[r2SCAN] tetragonal BeGeSb2 in I-42d, (1 1 6) surface plane: specific surface energy = 0.73 J/m2
[r2SCAN] β-manganese dioxide in P42/mnm: density ρ = 5.25 g cm⁻³, ΔE vs. competing phases = -98 meV/atom, cohesive energy = 4.98 eV atom⁻¹; vs lab value: density 5.234 g/cm³ (pyrolusite, X-ray), cohesive energy 4.4716 eV per atom (tetragonal, 0 K)
[r2SCAN] monoclinic Ta11Ca8SbO38 in P2, (2 0 -1) surface plane (remark: perhaps lowered by a distortion): specific surface energy = 1.10 J/m2
[r2SCAN] orthorhombic AlPd2Sr in Pmmn, face: (0 0 1): γ_(001) for the most stable termination = 0.45 J/m2, WF of the (001) termination with the lowest surface energy = 2.79 eV
[a search for hops corrected in HSE06 (with a learned potential, which alone relaxed some or all structures)] monoclinic LaCO in C2/m, ion: Cu, by: interstitial, directions: 1: HSE06-calculated migration energy Em of Cu_i along the easiest route = 1.302 eV
[r2SCAN] Cu2HgGeSe3S in Cm: formation energy = -0.32 eV atom⁻¹
[r2SCAN+rVV10] tetragonal TaTiSe in P4/nmm: exfoliation energy (E_exf) = 30.9 meV Å⁻²
[r2SCANh] CaS in F-43m: magnetization M = 0.00 μB per atom
[r2SCAN+rVV10] tetragonal Sc2Sr3O6 in I4/mmm (remark: or more): m*e along the heaviest axis = 50 m_0, hole effective mass in the heaviest direction = 50 m_0
[r2SCANh] B20 chromium monosilicide: average volume per atom = 12.5 Å³ per atom; vs lab value: volume 12.33 Å³/atom (diffraction)
[r2SCAN, against HSE06's band edges] orthorhombic perovskite lanthanum gallate, Ag interstitial: EC − ED = 1.16 eV, acceptor CTL w.r.t. VBM = 4.26 eV, deepest defect level measured from the nearest band edge = 1.72 eV
[PBEsol] hexagonal In3Sr in P63/mmc, (30-31) surface plane: vacuum work function = 3.56 eV
[r2SCAN] trigonal Ru16Ba7RbO48 in P-31m: density ρ = 5.27 g cm⁻³, ΔE vs. competing phases = 5 meV/atom, cohesive energy = 5.11 eV atom⁻¹, DOS at EF = 0.16 per eV per atom
[r2SCAN] cubic zinc(II) nitrate (Zn(NO3)2) in Pa-3: average volume per atom = 11.6 Å³ per atom
[the study of a defect (r2SCAN, against HSE06's band edges)] cubic GaIn3O6 in Ia-3, Pd interstitial: defect formation energy at mid-gap under the most favorable growth conditions = 2.25 eV, midgap interstitial formation energy E_form relative to the elemental phase = 2.25 eV
[Slack's formula on r2SCAN+rVV10's elastic constants] monoclinic TiGe2O6 in C2/c: lattice thermal conductivity at 300 K from the Slack model = 6.1 W/m-K
[the study of a defect (r2SCAN+rVV10, against HSE06's band edges)] cinnabar (mercuric sulfide) in P3221, F interstitial: defect formation energy at mid-gap under the most favorable growth conditions = 1.18 eV, midgap interstitial formation energy E_form relative to the elemental phase = -1.33 eV
[HSE06] rhombohedral Hf3Li4S8 in R-3m: theoretical bandgap = 2.13 eV
[r2SCAN] orthorhombic MnScSi in Pnma: magnetization M = 0.00 μB per atom
[HSE06] PbY4Ti3O14 in R-3m: theoretical minimum direct band gap = 4.22 eV
[r2SCAN] hexagonal Ni7B3 in P63mc: average volume per atom = 8.9 Å³ per atom
[LDA] cubic V8C7 in P4332: magnetization M = 0.00 μB per atom
[r2SCAN] rhombohedral Bi2Ti3 in R-3m, (0001) surface plane: vacuum work function = 4.48 eV
[r2SCAN] tetragonal IrZrNd in P4/nmm: average volume per atom = 24.3 Å³ per atom